According to optB88-vdW, Fe2NiSi (F-43m) has a magnetic moment per atom of 1.14 μB/atom. When Fe2NiSi (F-43m) is measured, the saturation moment per atom is 1.025 μB (inverse Heusler, Hg2CuTi type, SQUID magnetometry).
According to r²SCAN+D3(BJ), Hf2PtSe6 (R-3) has a harmonic average of the effective mass of holes over crystal directions of 0.354 m₀.
According to PET-OMat-S (machine-learned potential), La5ScIn2N2 (I4/mmm) has a Hill-averaged shear modulus GH of 43.36 GPa, a VRH-averaged elastic modulus E of 107.3 GPa, a highest phonon frequency at q = 0 for the cell used in the calculation of 375.8 cm^-1, a Poisson's ratio (Voigt–Reuss–Hill average) of 0.237, an isotropic aggregate VP of 4.406 km/s and a polycrystalline transverse sound velocity of 2.587 km/s.
According to r²SCAN+D3(BJ), HfSiO4 (I41/amd) has a mean atomic volume of 10.7 Å3/atom. Experiment gives HfSiO4 (I41/amd) a volume of 10.73 Å³/atom (diffraction).
At the r²SCAN+D3(BJ)-ATM level, KRbTiF4Cl2 (Cm) shows an E_form of -3.06 eV atom⁻¹.
According to HSE06 hybrid DFT, MgPtPd2 (P4/mmm) (-1% (001) biaxial strain) (remark: without LO-TO splitting) has a highest-frequency Γ mode without LO–TO splitting of 257 cm^-1.
At the MS-B86bl level, ZrNi4In (F-43m) shows a computed electronic band gap of 0.00 eV.
According to DFT (PBEsol), Be5Pt (F-43m) (+2.25% shear deformation between [001] and [110]) has a strain energy per atom of 2.274 meV atom⁻¹ and a σ_shear of 3.705 GPa.
According to r²SCAN+rVV10, ScGe2InSe5 (P3m1) (using the ScGe2BiSe5 cell parameters) has a density of states within about 0.2 eV of the Fermi energy of 0.304 states/eV per atom.
At the DFT (PBEsol) level, Li3MoS3F3 (R3) shows a mean atomic volume of 14.9 Å3/atom.
According to PET-MAD-S 1.6 (machine-learned potential), Mg2RhAlIn2 (C2/m) has an E_form of -0.27 eV atom⁻¹.
At the HISS level, MgHf4InC2 (P-6m2) shows a computed electronic band gap of 0.00 eV.
At the r2SCAN meta-GGA level, FePt2Mn (C2/m) shows a density of states within about 0.4 eV of the Fermi energy of 0.536 states/eV per atom, a spin polarization around the Fermi energy of -56.81 %, a highest phonon frequency at q = 0 for the cell used in the calculation of 249.8 cm^-1 and a highest spin magnetic moment among all atomic sites of 4.112 Bohr magnetons.
According to PBEsol+DMFT, Sr2MnI6 (P-31m) has a computed electronic band gap of 4.11 eV.
According to r²SCAN+SOC, alpha-ditantalum carbide (+0.8% (11-20) biaxial strain) has a density of states within about 0.2 eV of the Fermi energy of 0.195 states/eV per atom, a strain energy per atom of 2.953 meV atom⁻¹ and a direction-averaged in-plane stress σip (positive for tension) of 4.309 GPa.
According to DFT (PBEsol), Ta4Al2CN (P-3m1) has a density of states within about 0.2 eV of the Fermi energy of 0.273 states/eV per atom, a Hill-averaged shear modulus GH of 124.6 GPa, a VRH-averaged elastic modulus E of 313.1 GPa, an elastic modulus C11 of 353.8 GPa, an elastic modulus C12 of 142.7 GPa and an elastic modulus C13 of 144.3 GPa.
At the SevenNet-0 (machine-learned potential) level, YLu2ScO6 (P1) shows an E_form of -3.66 eV atom⁻¹.
According to DFT (PBEsol), Ba3NP (P6_3/mmc) has a mean atomic volume of 28.2 Å3/atom.
At the rev-vdW-DF2 level, Fe2Ta2TeSe5 (Pm) (remark: not the ground state; doubtful: it includes the strain energy of another functional's geometry) shows an E_form of -0.48 eV atom⁻¹.
At the r2SCAN meta-GGA level, AlGeP (P3m1) shows an electron band mass of 0.35 m₀.
At the MACE-MPA-0 (machine-learned potential) level, Na2LiSb (F-43m) shows a frequency of the lowest Γ-point optical mode (negative values denote imaginary frequencies) of 106.3 cm^-1.
According to GFN1-xTB (tight binding), PbTe (P63/mmc) has a mean atomic volume of 30.1 Å3/atom. In the lab, PbTe (Fm-3m) shows a volume of 29.18 Å³/atom (diffraction).
According to r2SCAN meta-GGA, Ta2HfVN4 (P4mm) has an E_form of -1.24 eV atom⁻¹.
According to HSE06 hybrid DFT, ScGaO3 (P6_3/mmc) has a mean atomic volume of 11.0 Å3/atom.